Computed values

N12 run on Al4Ga3Ca [P4/mmm] finished: V/N = 18.8 Å³ per atom
Stillinger-Weber (force field) run on 15R-zinc sulphide, [11-20] axis strained uniaxially by +1.2% finished: V/N = 19.8 Å³ per atom [lab value: unstrained ZnS (15-layer polytype, R3m): volume = 19.85 Å³/atom (diffraction)]
PBEsol run on Ti4CN3 [R-3m] finished: V/N = 9.4 Å³ per atom
LDA run on Al2RhNb [P4/mmm] finished: V/N = 14.4 Å³ per atom
HSE06 run on CrAlF6 [R-3] finished: V/N = 11.8 Å³ per atom
vdW-DF3-opt1 run on LiAu3Y4 [P4/mmm] finished: V/N = 23.0 Å³ per atom
N12 run on SnPbSSe [R3m], at a pressure of 2 GPa finished: V/N = 25.5 Å³ per atom
PET-MAD-S 1.6 (machine-learned potential) run on NaHS [I4mm] finished: V/N = 18.6 Å³ per atom
PET-OMat-S (machine-learned potential) run on Ce2N2Se [P-3m1], -2% biaxial strain in the (0001) plane finished: V/N = 18.3 Å³ per atom
HSE06 run on PdMoZr2 [P4/mmm] finished: V/N = 18.5 Å³ per atom
HISS run on MoHfGe [Pnma] finished: V/N = 16.8 Å³ per atom
PBEsol run on Ca3Sr3GeO8 [C2/m] finished: V/N = 15.1 Å³ per atom
SOGGA run on LuLaSe2F2 [Amm2] finished: V/N = 23.0 Å³ per atom
r2SCAN run on AlPtCaSr [R3m] finished: V/N = 31.7 Å³ per atom
r2SCAN run on Sr2SiO4 [Fddd] finished: V/N = 15.1 Å³ per atom
r2SCAN run on ordered Hf0.5Ti0.5Nb3 [Cmmm] finished: V/N = 18.3 Å³ per atom